{"compound": "alpha-Ga4GeO8", "space_group": "C2/m", "method": "GGA-PBE", "average volume per atom [Å³/atom]": 11.3, "lab value": "volume 10.84 Å³/atom (diffraction)"}
{"compound": "cubic TlBaLaWO₆", "space_group": "F4̄3m, cubic", "method": "r²SCAN", "ρ [g/cm3]": 7.89, "energy above the lowest-energy combination of other phases [meV per atom]": 70, "E_coh per atom [eV/atom]": 6.00}
{"compound": "TlHgSbTe3", "space_group": "Cc", "method": "r2SCAN+rVV10", "calculated smallest valence-to-conduction band separation at the same k-point [eV]": 0.80}
{"compound": "cubic CrMoF₆", "space_group": "Fm3̄m, cubic", "method": "r²SCAN", "E_f [eV/atom]": -2.83}